Be4Te3Se in P-4m2 by HSE06 → formation enthalpy -0.58 eV atom⁻¹
La9In3C2 in P4/mmm by r²SCAN → formation enthalpy -0.45 eV atom⁻¹
beta-niobium subnitride in P$\bar{3}$1m by OFR2 → formation enthalpy -1.07 eV atom⁻¹; vs experiment: formation enthalpy -255.6 kJ/mol (298.15 K, combustion bomb calorimetry)
Pt$_{7}$Ga in Fm$\bar{3}$m by r²SCAN → formation enthalpy -0.23 eV atom⁻¹